DFT results

With DFT-HSE06, we obtain for FeS2O8 (space group C2/m, No. 12) a calculated layer band gap of 0.38 eV. Calculations on an isolated Au solute atom in C54 TiGe2 (space group Fddd, No. 70) with DFT-r2SCAN (remark: it replaces Ge; with a chemical potential of 0.0 eV for the replaced atom) yield a heat of solution from its element of 0.81 eV. Calculations on the H–Na complex (H_{i}–Na_{Cu}) in cuprite Cu2O with DFT-r2SCAN yield a transition level above valence band (+1/0) of 0.05 eV. Calculations on Zn8TiZr3(10-11) surface (space group R3m, No. 160) (terminated by Zn over Zr, 3 Zn and Ti) with DFT-r2SCAN yield a work function of 3.99 eV. Calculations on a C dopant on a P site (C_{P}) in In2Ba3P4 (space group C2/c, No. 15) (8f site at (0.16, 0.09, 0.57), most favorable growth conditions for the defect) with r²SCAN+rVV10 with HSE06 band edges yield a formation energy with Fermi level in mid gap of 2.96 eV. With r²SCAN with HSE06 band edges, we obtain for a Sb dopant on an Y site (Sb_{Y}) in cubic Y2O3 (space group Ia-3, No. 206) (Wyckoff 8a (0, 0, 0), at the chemical potential limit that most favors the defect) a formation energy with Fermi level at valence band top (charge +2) of -4.85 eV, a formation energy with Fermi level at valence band top (charge +1) of -1.30 eV, a formation energy with Fermi level at valence band top (charge 0) of 1.49 eV, a formation energy with Fermi level at valence band top (charge -1) of 6.28 eV and a formation energy with Fermi level at valence band top (charge -2) of 10.67 eV. Experiment gives ZrO2 (P21/c) a smallest direct gap of 5.3 eV (monoclinic, electron energy loss spectroscopy). Calculations on monoclinic ZrO2 (space group P21/c) with DFT-r2SCAN yield a calculated least direct gap of 4.20 eV. With DFT-HSE06, we obtain for CdAg2SiSeS3(110) surface (space group Cm, No. 8) (terminated by half a plane of Cd over Se, from the bulk band edges) an ionization energy of 5.71 eV. With DFT-HSE06, we obtain for Ga2Ca3Si3O12 garnet(110) surface (terminated by half a plane of O over 2 O, from the bulk band edges) an electron affinity of 1.76 eV. With r²SCAN with HSE06 band edges, we obtain for a Sc dopant on a Mg site (Sc_{Mg}) in cubic Mg2Ge a transition level above valence band (+1/0) of 0.50 eV and a transition level below conduction band (+1/0) of 0.01 eV. With DFT-r2SCAN, we obtain for GeP3(0001) surface (space group R-3m, No. 166) (terminated by Ge over 3 P) a surface energy of 0.19 J/m². With DFT-r2SCAN, we obtain for ZnPt2Fe(100) surface (space group P4/mmm, No. 123) (terminated by half a plane of FeZn over 2 Pt) a surface energy of 2.05 J/m².